Calculated properties

Within r²SCAN, Al1 Cd1 Sb1 Te1 (space group R3m) is found to have an arithmetic mean of the Voigt and Reuss shear moduli of 22.48 GPa, a Hill-averaged Young's modulus of 58.27 GPa, an elastic modulus C11 of 80.30 GPa, an elastic modulus C12 of 31.10 GPa and an elastic modulus C13 of 28.33 GPa.
Within r²SCAN, Ba2 Cu3 Ga1 (space group Pmm2) is found to have a frequency of the lowest Γ-point optical mode (negative values denote imaginary frequencies) of 61.93 cm⁻¹.
Cu6 Ta1 Ti2 (space group P6/mmm) was studied in PET-MAD-S 1.6 (machine-learned potential), where its volume per atom equals 13.3 A^3/atom.
Within HSE06, Hf2 Ta1 Zr1 (space group Fm-3m) is found to have a computed electronic band gap of 0.00 eV.
Within GGA-PBEsol, Hg3 S2 Sn1 Te2 (space group P3m1) (pressure: 6 GPa) (remark: without LO-TO splitting) is found to have an ω_max(Γ) of 291 cm⁻¹.
As measured, unstrained SiC (wurtzite, P63mc) has a static permittivity of 10 (298 K). Within GGA-PBEsol, 33R-SiC (ε_biax = +3% in the (0001) plane, all other strains zero) is found to have a static dielectric constant ε0 of 11.0.
Ag4 Cl5 Na1 (space group I4/mmm) ([001] axis strained uniaxially by +0.75%) was studied in HSE06, where its frequency of the lowest Γ-point optical mode (negative values denote imaginary frequencies) equals 25.18 cm⁻¹.
Hf4 Hg1 Pd1 (space group P4/mmm) was studied in WC, where its computed electronic band gap equals 0.00 eV.
Within B3PW91, Hg4 Mg1 Se1 Te4 (space group Imm2) is found to have a computed Eg^dir of 0.528 eV.
Within BEEF-vdW, Al1 Ga3 In3 P7 (space group R3m) (remark: doubtful: it includes the strain energy of another functional's geometry) is found to have an E_f of -0.33 eV/atom.
Cu8 Mn1 (space group I4/mmm) was studied in rev-vdW-DF2 (remark: not the ground state), where its net magnetic moment μ equals 0.44 μB per atom.
When AgI (P6mm) is measured, the volume is 34.45 Å³/atom (diffraction). Within r2SCAN+rVV10, AgI (space group P-3m1) is found to have a volume per atom of 31.9 A^3/atom.
BaSrZrPdO6 (space group F-43m) was studied in mBEEF (remark: doubtful), where its electron band mass equals 0.38 mₑ.
Within r²SCAN, Ni1 Ti3 V1 Zn1 (space group Imm2) is found to have a computed electronic band gap of 0.00 eV.
NbNiRhAl3 (space group I4/mmm) was studied in r2SCAN+rVV10, where its DOS within ~0.4 eV of EF equals 0.493 states/eV per atom and its alloy formation enthalpy from the P4/mmm parent compounds NbNi2Al3 and NbRh2Al3 equals 33.83 meV atom⁻¹.
half-Heusler HfPtGe ((111) plane strained biaxially by +2.4%) was studied in r²SCAN, where its unit-cell edge length a equals 6.191 angstrom, its calculated density equals 12.51 g/cm^3, its mean nearest-neighbor separation equals 2.630 angstrom, its minimum first-shell coordination distance d_min of Ge equals 2.622 angstrom, its longest Ge–X distance (X = first-shell neighbor) equals 2.700 angstrom and its strain perpendicular to the (111) plane equals -1.754 %.
B2PAs (space group Pmc21) (-1.2% biaxial strain in the (001) plane) was studied in PET-OMat-S (machine-learned potential), where its frequency of the lowest Γ-point optical mode (negative values denote imaginary frequencies) equals 139.6 cm⁻¹.
La1 Li1 S8 Y4 (space group I-4) was studied in r²SCAN, where its volume per atom equals 21.1 A^3/atom.
In4 S1 Se3 (space group R3m) ((0001) plane strained biaxially by -1%) was studied in rVV10, where its computed Eg^dir equals 0.232 eV.
Zr2Zn3Si (space group Pmm2) was studied in SevenNet-0 (machine-learned potential), where its frequency of the lowest Γ-point optical mode (negative values denote imaginary frequencies) equals 59.68 cm⁻¹.
Rh5 W3 (space group Amm2) was studied in HISS+SOC, where its computed electronic band gap equals 0.00 eV.
Within PET-OMAD-S (machine-learned potential), L12 PtCu3 (pressure: 3 GPa) is found to have a volume per atom of 12.1 A^3/atom.
Within TASK, Ag2 B1 Ga1 O4 (space group I-4) ((001) plane strained biaxially by +0.75%) is found to have a computed Eg^dir of 1.839 eV.
Within GW (G0W0 from r2SCAN), Mg1 Na1 Sb1 (space group P4/nmm) is found to have a computed Eg^dir of 2.107 eV.
Al5 Rh3 (space group Fmm2) was studied in r²SCAN, where its volume per atom equals 14.2 A^3/atom.
Within GGA-PBEsol, Cu1 Pd4 Si3 (space group P4/mmm) is found to have an E_f of -0.39 eV/atom.
Experimentally, unstrained HfSe2 (P-3m1) has a band gap of 1.1 eV. Within rev-vdW-DF2, 1T-HfSe2 (sheared by +5.4% between the [1-100] and [11-20] axes) (remark: doubtful: two programs disagree under rev-vdW-DF2) is found to have a computed electronic band gap of 0.22 eV.
Within r2SCAN+D3(BJ)+SOC, Hg3 Se4 Zn1 (space group I-42m) is found to have an E_f of -0.40 eV/atom.
Within PET-MAD-S 1.6 (machine-learned potential), Au1 Mg1 Pt1 Sc1 (space group P4mm) (remark: without LO-TO splitting) is found to have an ω_max(Γ) of 284 cm⁻¹.
Measurements on ScVO4 (I41/amd) find a volume of 11.79 Å³/atom (296 K, diffraction). Within GGA-PBEsol, ScVO4 (space group P2/c) is found to have a volume per atom of 10.0 A^3/atom.
Within Stillinger-Weber (force field), Cd5 Hg3 S8 (space group P3m1) ((0001) plane strained biaxially by -2%) is found to have an energy relative to the unstrained structure of 8.233 meV atom⁻¹ and an average in-plane stress (tensile positive) of -2.719 GPa.
Within TM, Al1 Zr3 (space group Pmmn) (lattice parameters set to Zr3Sn values) (remark: doubtful: the average over energy may be far from the value at the Fermi level itself, and can even change the other way) is found to have a DOS within ~0.2 eV of EF of 0.956 states/eV per atom.